ordered Ta<sub>0.5</sub>Nb<sub>0.5</sub>W in Pmmm, (001) in-plane biaxial strain of -1.5% by rSCAN => electronic density of states near the Fermi level (within about 0.2 eV) 0.656 states/eV per atom, mean Fermi velocity ⟨v<sub>F</sub>⟩ 7.142 10⁵ m/s
BaO<sub>8</sub>P<sub>2</sub>Si in C2/m, (001) in-plane biaxial strain of -1.6% by HSE => calculated min. direct gap 7.493 eV, E<sub>strain</sub> 6.222 meV per atom, average of the two in-plane principal stresses (tension taken as positive) -4.608 GPa
zinc iodide, nanosheet by LDA => ionization potential 6.10 eV
Co<sub>5</sub>Mn<sub>4</sub> in I4/mmm by HSE => electronic density of states near the Fermi level (within about 0.2 eV) 0.252 states/eV per atom, DOS spin polarization near E<sub>F</sub> -17.98 %, highest spin magnetic moment among all atomic sites 3.904 Bohr magnetons
Al<sub>2</sub>BaO<sub>6</sub>Ti in P4/mmm, lattice fixed to that of BaAl<sub>2</sub>HfO<sub>6</sub> by SCAN => calculated min. direct gap 1.032 eV
Fe<sub>3</sub>In in Pm-3n, lattice fixed to that of Fe<sub>3</sub>Cd by GGA-PBEsol => magnetization M 1.74 μ_B/atom
GaMnRh2 in P4/mmm by WC => electronic density of states near the Fermi level (within about 0.2 eV) 0.485 states/eV per atom, DOS spin polarization near E<sub>F</sub> 65.71 %, highest spin magnetic moment among all atomic sites 3.350 Bohr magnetons, MAE per atom (> 0 for easy axis) 0.054 meV per atom, magnetocrystalline anisotropy energy density (positive for an easy axis) 0.653 MJ/m³, atomic orbital magnetic moment (most magnetic element) 0.038 Bohr magnetons
ordered In<sub>0.25</sub>Al<sub>0.75</sub>P<sub>0.5</sub>As<sub>0.5</sub> in R3m by MACE-MPA-0 (machine-learned potential) => mean atomic volume 23.3 Å³ per atom
As<sub>2</sub>CuO<sub>6</sub> in P-1 by GGA-PBEsol (remark: doubtful) => electron band mass 5.65 mₑ
Al<sub>4</sub>CaCdGe<sub>2</sub> in R-3m by r²SCAN => ΔH<sub>f</sub> -0.16 eV per atom
CsCl-type strontium sulfide, 1.5 GPa by GGA-PBEsol => directional harmonic mean hole mass ⟨1/m<sub>h</sub>*⟩⁻¹ 0.396 mₑ
Cd<sub>3</sub>Mg<sub>3</sub>S<sub>4</sub>Se<sub>2</sub> in P3m1 by LDA => calculated energy band gap 1.18 eV
tetragonal FeGe2MnY in I-4m2, #119, (001) in-plane biaxial strain of +0.75% by GGA-PBEsol => mean atomic volume 15.9 Å³ per atom
Ba2NiCuAs2 in P-6m2 by GGA-PBEsol => electronic density of states near the Fermi level (within about 0.2 eV) 0.529 states/eV per atom
InMnTi<sub>2</sub> in P4/mmm by MS2 => electronic density of states near the Fermi level (within about 0.2 eV) 0.378 states/eV per atom, mean Fermi velocity ⟨v<sub>F</sub>⟩ 2.603 10⁵ m/s
AlBSb<sub>2</sub> in R3m, (10-10) in-plane biaxial strain of +1.5% by BLYP => electronic density of states near the Fermi level (within about 0.2 eV) 0.025 states/eV per atom
O<sub>4</sub>WY in Cmmm, (010) in-plane biaxial strain of -1.5% by TASK => electronic density of states near the Fermi level (within about 0.2 eV) 0.425 states/eV per atom
Cl in Cmce, at 6 GPa by rev-vdW-DF2 (remark: without LO-TO splitting) => top zone-centre optical mode 443 cm-1; vs expt.: Cl (Cmce) at ambient pressure: highest zone-centre phonon = 540 cm⁻¹ (15 K, Raman spectroscopy)
BaSrZrTiO6 in F-43m, +3% uniaxial strain along [001] by rev-vdW-DF2 (remark: doubtful) => directional harmonic mean hole mass ⟨1/m<sub>h</sub>*⟩⁻¹ 1.227 mₑ
Cu4HfZrSe6 in Pm, +1.6% uniaxial strain along [010], other dimensions held by PET-OMAD-S+D3(BJ) (machine-learned potential) => E<sub>strain</sub> 2.021 meV per atom, uniaxial stress (+ tensile, − compressive) 2.058 GPa
Mg2PdO4 in Cmmm by RPA@r²SCAN => ΔH<sub>f</sub> -1.96 eV per atom
Ir<sub>4</sub>Pd<sub>3</sub>V in I4/mmm by GGA-PBEsol => ΔH<sub>f</sub> -0.10 eV per atom
Hf<sub>2</sub>MgNi<sub>9</sub> in P4/mmm, (001) in-plane biaxial strain of +1.6% by GGA-PBEsol => mean atomic volume 12.3 Å³ per atom
AuKO<sub>8</sub>S<sub>2</sub> in P-1 by MACE-MPA-0 (machine-learned potential) => ΔH<sub>f</sub> -1.39 eV per atom
KZn4P3 in R-3m by GGA-PBEsol => mean atomic volume 19.5 Å³ per atom; vs expt.: volume = 20.19 Å³/atom (200 K, diffraction)
8H-SiC in P63mc, -2.4% biaxial strain in the (11-20) plane by HSE => lattice strain Δd/d<sub>0</sub> of the (11-20) planes 0.943 %
MoNiO<sub>6</sub>Te in P2<sub>1</sub>2<sub>1</sub>2 by r²SCAN+rVV10 (remark: not the ground state; doubtful) => electron band mass 2.22 mₑ
CH<sub>3</sub>Br in Cmc2<sub>1</sub> by HSE06+D3 => mean atomic volume 13.9 Å³ per atom
PbTa<sub>3</sub> in I-42m, (110) in-plane biaxial strain of -3% by r²SCAN => lattice parameter along the a axis 10.66 angstrom, c-axis lattice parameter 5.530 angstrom, mass density 15.90 g/cm^3, mean nearest-neighbour distance 2.769 angstrom, shortest center-to-vertex distance in the Ta coordination polyhedron 2.656 angstrom, longest Ta bond length in the first coordination shell 3.230 angstrom
AgAuCs<sub>2</sub>S<sub>2</sub> in Ama2 by optB88-vdW (remark: doubtful: the gap is so narrow that the bands may be crossed or inverted) => calculated energy band gap 0.08 eV
Hf2FeN in P63/mmc by PET-OMat-S (machine-learned potential) => mean atomic volume 14.4 Å³ per atom
cubic cesium lead bromide by GGA-PBEsol => lattice parameter along the a axis 5.866 angstrom, mass density 4.770 g/cm^3, mean nearest-neighbour distance 3.176 angstrom, shortest interatomic distance involving Pb 2.933 angstrom; vs expt.: a = 5.874 Å (cubic perovskite); CsPbBr3 (orthorhombic, Pnma): density = 4.86 g/cm³